Computed values

[DFT-PBEsol] Ag5Co (P4/mmm, no. 123): average volume per atom = 16 A^3/atom
[DFT (r2SCAN)] ordered HgS0.25Se0.75 (Cm, no. 8): mean separation ⟨d⟩ between selenium and its 4 closest neighbors = 2.672 Å
[DFT (r2SCAN)] Cs2NaFeCl6 double perovskite (Fm-3m): theoretical band gap = 1.7 eV; vs experimental value: optical gap 2.48 eV (at 90 K, by optical absorption, on a single crystal)
[PBEsol+DMFT] YTi2Ir2 (Fmmm, no. 69): maximum long-time d-shell magnetic moment in the paramagnetic phase = 0.124 μB, maximum equal-time d-shell moment = 1.584 μB, quasiparticle mass enhancement = 1.088
[PET-OMat-S (machine-learned potential)] cubic aluminum arsenide, -1.5% biaxial strain in the (001) plane: average volume per atom = 23 A^3/atom; vs experimental value: unstrained AlAs (F-43m): volume 22.67 Å³/atom (diffraction)
[BEEF-vdW] Al6CuNi5 (Immm, no. 71): near-Fermi-level density of states (DOS, window half-width ≈ 0.4 eV) = 0.435 states/eV per atom, mixing energy relative to AlCu and AlNi in the P6/mmm structure = -3.778 meV/atom
[DFT (r2SCAN)] W3Co (Pm-3n, no. 223): magnetic moment = 0.6 Bohr magnetons per atom
[PBEsol+D3(BJ)] ordered LiIn0.5Al0.5SeS (C2, no. 5) (remark: doubtful: it includes the strain energy of another functional's geometry): mixing energy relative to Li2InAlSe4 and Li2InAlS4 in the I-42m structure = 0.413 meV/atom
[DFT-PBEsol] YAsO3 (R3m, no. 160): effective mass of electrons = 0.93 m_e
[hybrid DFT (HSE06)] SrCaOTe (P63mc): Debye temperature derived from elastic moduli = 232.3 K
[SCAN] TaAg2Cu3 (P4mm): theoretical band gap = 0.0 eV
[rVV10] NbVO5 (P2_1/m, no. 11): bulk elastic modulus = 58 GPa